Calculated properties

crystal; space group; system; experimental value; functional; remark; result
Mg2PN3; Cmc21; Sb substituting for Mg, 6.25% Sb; undoped Mg2PN3 (Cmc21): band gap = 5.0 eV (powder, diffuse reflectance); DD-RSH-CAM; -; "theoretical maximum bandgap in the neighbourhood of the Fermi energy 2.403 eV; theoretical energy gap between occupied and unoccupied states 2.403 eV; net μ_spin per cell 1 μB; largest atomic spin magnetic moment 0.172 μB"
Ta2Nb9; C2/m; neutral Nb vacancy (site 4 of 5), 33-atom cell; -; r²SCAN; -; mean density of states in a window of roughly ±0.4 eV centred on EF 1.304 states/eV per atom
Se3 Ti2; R-3c; (10-11) face, 7.8 Å thick layer; -; HSEsol; -; E_vac − E_VBM 5.10 eV
ordered In0.25Ga0.5Al0.25As; P-42m; -; -; HSE06; -; "theoretical maximum bandgap in the neighbourhood of the Fermi energy 1.292 eV; theoretical energy gap between occupied and unoccupied states 1.292 eV"
Cl2 Se2 Th1; C2/m; 2D slab, 2-layer-thick film; -; r2SCAN+D3(BJ); -; E_vac − E_VBM 6.08 eV
As1 Ca1 H1 Mn1; P4/nmm; (100) face, 3.8 Å thick layer; -; r²SCAN; -; work function Φ 3.70 eV
Nb1 O4 V1; Cmm2; (100) face, 9.9 Å thick layer; -; PBEsol; -; work function Φ 4.36 eV
TiNi5; Cmmm; (010) surface, 21.1 Å film; -; SevenNet-l3i5 (machine-learned potential); -; specific surface energy 1.78 J m-2
Ag1 Cu2 Mg1; I-4m2; (100) face, 5.8 Å thick layer; -; r²SCAN; doubtful; work function Φ 4.19 eV
Pd2Si; P31m; -; -; rev-vdW-DF2; -; mean density of states in a window of roughly ±0.4 eV centred on EF 0.213 states/eV per atom
Ni3 Sr2; Immm; (100) face, 8.4 Å thick layer; -; r²SCAN; -; "mean nearest-neighbor separation 2.574 Å; film thickness t from the outermost nuclear positions 7.128 Å; minimum atomic pair distance r_min 2.266 Å"
K3 O14 V5; P31m; -; -; MN12-SX; -; "theoretical maximum bandgap in the neighbourhood of the Fermi energy 3.771 eV; theoretical energy gap between occupied and unoccupied states 3.771 eV"
ordered Mg0.5Cd0.5S0.75Se0.25; P4/mmm; -; -; PBEsol; -; "lattice parameter a 5.372 Å; c lattice constant 5.383 Å; calculated density 4.796 g/cm^3; mean nearest-neighbor separation 2.686 Å; Cd–neighbour distance averaged over the 6 closest atoms 2.688 Å"
Mg6 Sr1 Zn4; P-6m2; V(Mg)^{0} defect (11-fold site), 33 atoms per supercell; -; optB88-vdW; -; mean density of states in a window of roughly ±0.4 eV centred on EF 0.405 states/eV per atom
Y3PS2; P-3m1; (10-10) surface, 13.5 Å film; -; MS-PBEl; -; work function Φ 3.25 eV
Ga3 Rh1; P4_2/mnm; (100) face, 16.2 Å thick layer; -; PBEsol; -; mean density of states in a window of roughly ±0.2 eV centred on EF 0.350 states/eV per atom
Ti6PtAu; Pm-3; neutral Ti-on-Au antisite, 32-atom cell, from the pure elements; -; PBEsol; -; E_f 2.22 eV
SrZrTeO6; P312; neutral Li interstitial, 27-atom cell; -; r²SCAN; -; max. displacement of host atoms 0.105 Å
Ni3 O7 Zn1; R-3; N(O) defect (next to 3 Ni), 1 in every 28 substituted; -; r2SCAN+rVV10; -; "net μ_spin per cell 1 μB; largest atomic spin magnetic moment 0.545 μB"
Ga1 Pd4 Y5; P4/mmm; (110) face, 9.8 Å thick layer; -; PBEsol; -; specific surface energy 1.16 J m-2
Cu3 Sb1 Te4; I-42m; -; -; r²SCAN; -; mean density of states in a window of roughly ±0.4 eV centred on EF 0.355 states/eV per atom
Cd3Zn2Se3TeS; Cm; -; -; PET-OMat-S (machine-learned potential); -; incompressibility 46 GPa
Fe1 Ni1; P4/nmm; (100) face, 4.9 Å thick layer; -; r²SCAN; -; work function Φ 4.30 eV
ordered Ga0.8Al0.2P0.8Sb0.2; Cm; -; -; r2SCAN+rVV10+SOC; -; average electron effective mass 0.26 mₑ
ordered Cu2Hf0.5Zr0.5Se3; Pm; -; -; PET-OMat-S+D3(BJ) (machine-learned potential); -; atomic volume 20.4 Å^3/atom
F6 Fr2 Rh1 Tl1; Fm-3m; (110) face, 13.1 Å thick layer; -; r2SCAN+SOC; -; conduction band minimum below the vacuum level 3.13 eV
Ti3Ru; P4/mmm; (110) surface, 6.4 Å film; -; WC; -; work function Φ 3.75 eV
ordered Cd0.5Hg0.5Te; I-42d; (110) face, 6.9 Å thick layer; -; MACE-MPA-0 (machine-learned potential); -; specific surface energy 0.14 J m-2
Ta2FeIr2NiZn2; P-4m2; -; -; PBEsol; -; "lattice parameter a 3.995 Å; c lattice constant 6.876 Å"
As4 K7 Ta1; Pmn2_1; V(K)^{0} defect (16-fold site), 24 atoms per supercell; -; HSE06; -; "net μ_spin per cell 1 μB; largest atomic spin magnetic moment 0.178 μB"
C1 Hf2 Mg1; R-3m; -; -; SevenNet-0 (machine-learned potential); -; atomic volume 18.6 Å^3/atom
Cr1 I3; R-3; 2D slab, 2-layer-thick film; -; HISS; -; conduction band minimum below the vacuum level 4.65 eV